According to GGA-PBE, Rb2SnCl6 in P4/mnc has a density of 2.939 g cm⁻³, a nearest-neighbor distance averaged over all atoms of 2.721 Å, a unit-cell parameter a of 7.364 Å, a lattice parameter c of 10.47 Å and a mean Rb-site bond distance (CN = 8) of 3.638 Å.
According to PET-MAD-S 1.6 (machine-learned potential), Zn7SeSTe5 in Cm, monoclinic has a V/N of 26.2 Å³/atom.
According to LAK, InGaS3 in R3c (remark: doubtful: it includes the strain energy of another functional's geometry) has a formation energy per atom of -0.74 eV/atom.
At the GGA-PBE level, MnPBr in Pca21, orthorhombic (without spin polarization) shows a V/N of 16.8 Å³/atom.
At the PET-OMAD-S (machine-learned potential) level, Hf3TiAlSi3 in Pm, monoclinic shows a formation energy per atom of -0.76 eV/atom.
At the PBE0 level, wurtzite gallium mononitride shows a calculated direct band gap of 3.783 eV. In the lab, it shows a band gap of 3.4 eV (wurtzite, optical).
At the PBE+U level, Na2Li2V5O12 in P-3, trigonal shows a formation energy per atom of -2.38 eV/atom.
According to SevenNet-0 (machine-learned potential), HfTaN2 in P-6m2, hexagonal has a formation energy per atom of -1.43 eV/atom.
At the HSE06@PBE level, orthorhombic plumbous chloride shows a calculated direct band gap of 5.004 eV. In the lab, it shows a band gap of 4.88 eV (orthorhombic, 298 K).
At the MACE-MPA-0 (machine-learned potential) level, SrRuO2S in P4/mmm shows a V/N of 16.1 Å³/atom.
According to GGA-PBEsol, ordered Mg0.5Zn0.5Se in P3m1, trigonal (uniaxially strained by +1.5% along [0001]) has a calculated direct band gap of 1.531 eV.
According to GGA-PBE, Li3PS2Se2 in P-42m, tetragonal (Cmm2 site ordering, fraction of unlike pairs = 57%) has an electron band mass of 1.26 m_e.